Computed values

[rev-vdW-DF2] Mg2CdPbO4 in P4mm: atomic volume = 15 Å^3/atom
[r²SCAN] LaIrGe3 in I4mm, #107, at p = 4 GPa: atomic volume = 19 Å^3/atom
[PBE] SnSi3Ge4 in Pmm2, #25, (001) biaxial strain, ε = +1%: atomic volume = 24 Å^3/atom
[PET-OMat-S (machine-learned potential)] NbW2C2N in P3m1, #156, (0001) biaxial strain, ε = +1%: atomic volume = 11 Å^3/atom
[LDA] PdSe2O5 in C2/c, #15, (010) biaxial strain, ε = -1%: atomic volume = 13 Å^3/atom; vs measured: unstrained PdSe2O5 (C2/c): volume 14.49 Å³/atom (193 K, diffraction)
[PBEsol] YScInN3 in Imm2, #44: atomic volume = 13 Å^3/atom
[PBEsol] LaLuCO in R3m, #160, uniaxially strained by -3% along [0001]: atomic volume = 16 Å^3/atom
[EAM (force field)] Co3Al in P-3m1, #164, uniaxially strained by -1% along [11-20]: atomic volume = 12 Å^3/atom
[Tersoff (force field)] SiGe7 in P-43m, #215, (001) biaxial strain, ε = -1.5%: atomic volume = 22 Å^3/atom
[PBE] Ag2InTaO5 in P4mm, #99: atomic volume = 15 Å^3/atom
[PET-OMat-S (machine-learned potential)] GeSi3C3Sn in Cm, #8, (100) biaxial strain, ε = -0.5%: atomic volume = 14 Å^3/atom
[PBE] galena (PbS) in Fm-3m, -0.5% biaxial strain in the (001) plane: atomic volume = 27 Å^3/atom; vs measured: unstrained PbS (Fm-3m): volume 25.86 Å³/atom (120 K, diffraction)